Ac<sub>2</sub>VReO<sub>6</sub> (space group #225) | DFT (r2SCAN) | enthalpy of formation -2.85 eV/atom
KCu4S3 (space group P4/mmm) | HSEsol | enthalpy of formation -0.53 eV/atom
CeNiAs (space group #187) | the Hubbard-I limit (on PBEsol, with multiplets scaled to measurement) | valence of the f ion in the Hubbard-I limit 3 | Hubbard-I charge-transfer energy Δ<sub>CT</sub> (filled bands → f shell) 4.1 eV
Li<sub>2</sub>AuB<sub>2</sub> (space group #187) | DFT (r2SCAN) | calculated band-gap energy 0.00 eV
UReB<sub>4</sub> (space group #55) | DFT (r2SCAN) | atomic volume 10.3 A^3/atom
CrV2O5 (space group Cc) | r2SCAN+U | atomic volume 10.2 A^3/atom
Li<sub>2</sub>PtS<sub>3</sub> (space group #12) | DFT (PBE) | atomic volume 16.8 A^3/atom
Na<sub>2</sub>CaFe<sub>2</sub>O<sub>5</sub> (space group #5) | r2SCAN+U | calculated band-gap energy 2.18 eV
Tl2PtS2 (space group Pnma) | r2SCAN+rVV10 | enthalpy of formation -0.43 eV/atom
CuNiBr3Cl (space group Pc) | r2SCAN+U+rVV10 | maximum local magnetic moment 1.64 μ_B | magnetic polarization J 0.00 T | energy gain of the FM state over the most stable alternative spin configuration -4 meV per magnetic atom
CrMoO<sub>4</sub> (space group #109) | r2SCAN+U | enthalpy of formation -2.16 eV/atom
CsSr<sub>2</sub>Br<sub>4</sub>Cl (space group #140) | a fit to the RPA's screening (on r2SCAN's bands) | inverse screening length μ 1.23 Å⁻¹
ThTeCl2 (space group Cmc21) | r2SCAN+rVV10 | enthalpy of formation -2.08 eV/atom
Sc3Pt2 (space group R-3) | DFT (r2SCAN) | net spin moment 0.00 Bohr magnetons per atom
PdWF<sub>8</sub> (space group #63) | r2SCAN+U+rVV10 | maximum local magnetic moment 1.35 μ_B | magnetic polarization J 0.00 T | energy gain of the FM state over the most stable alternative spin configuration -17.8 meV per magnetic atom
Ti<sub>2</sub>NiAl<sub>4</sub>Si<sub>2</sub> (space group #139) | DFT (r2SCAN) | atomic volume 15.2 A^3/atom